Cl_S (next to 2 Cd and 2 Zn) in orthorhombic Cd2ZnSeSTe [Pmm2, orthorhombic] (1 in 4) was studied in DFT (PBE), where its unit-cell edge length a equals 4.414 angstrom, its lattice parameter b equals 4.366 angstrom, its length of lattice vector c equals 18.38 angstrom, its ⟨d⟩ from the doped site to its 4 NNs equals 2.896 angstrom and its relative change in volume per atom equals 3.853 %.

Within rev-vdW-DF2, an atomically thin sheet of trigonal Sn3SSe5 [P31m, trigonal] (2 layers) (remark: doubtful) is found to have an EA of 5.6 eV.

A (11-20) slab of hexagonal BiCu [P63/mmc, hexagonal] (6.6 Å film) was studied in r2SCAN meta-GGA, where its specific surface energy equals 0.7 J/m2.

Experimentally, the (110) surface of GaAs (F-43m) has a surface energy of 0.86 J/m² (zinc-blende, (110) face). A (110) slab of zinc-blende GaAs (16.3 Å film) was studied in PET-MAD-S 1.6 (machine-learned potential), where its specific surface energy equals 0.7 J/m2.

Within r2SCAN meta-GGA, monoclinic PtPdSi2 [P21/m, monoclinic] is found to have an average DOS within approximately ±0.4 eV of the Fermi level of 0.247 states/eV per atom.

Within PET-OMAD-S (machine-learned potential), a (100) slab of tetragonal WTiO4 [I-4m2, tetragonal] (5.9 Å film) is found to have a specific surface energy of 1.5 J/m2.

Within DFT-LDA, BaSrMoO4 [I4mm] is found to have a unit-cell edge length a of 3.905 angstrom, a length of lattice vector c of 13.07 angstrom, a density of 6.412 g/cc, a mean distance to the closest neighbouring atom of 2.153 angstrom and a mean separation ⟨d⟩ between molybdenum and its 6 closest neighbors of 1.996 angstrom.

Within PET-MAD-S 1.6 (machine-learned potential), P_S in rhombohedral CdHgSTe [R3m, rhombohedral] (1 in 7) is found to have a ΔE_sub of 1.0 eV.

In experiments on WS2 (R3m), the electron affinity is 3.62 eV (film, 1 layer, inverse photoemission with UPS). Within DFT-LDA, an atomically thin sheet of hexagonal WS2 [P63/mmc, hexagonal] (1 layer) is found to have an EA of 3.7 eV.

Within DFT (PBE), a (11-20) slab of hexagonal HfMoN2 [P-6m2, hexagonal] (5.9 Å film) is found to have a specific surface energy of 2.1 J/m2.

A (100) slab of orthorhombic BAlN2 [Pmn21, orthorhombic] (7.1 Å film) was studied in DFT (PBE), where its EA equals 2.4 eV.

Within SCAN, In4GaP4As [Cm] is found to have a calculated bandgap energy of 0.8 eV.